First-principles data

compound & symmetry & case & theory & theoretical minimum vertical band gap [eV] & lab value \\
\hline
monoclinic Pb$_{2}$SiSe$_{4}$ & P2$_{1}$/c & - & HSE06@PBE & 2.365 & - \\
Ba2PCl & R-3m & +3% uniaxial strain along [1-100] & DFT-LDA & 0.801 & - \\
rhombohedral cadmium metastannate & R32 & uniaxial strain ε = +2.25% along [1$\bar{1}$00] & HSE06@PBE & 2.069 & unstrained CdSnO3 (Pnma): band gap = 3.0 eV (powder) \\
Li3P & Fm-3m & - & r²SCAN0 & 5.331 & - \\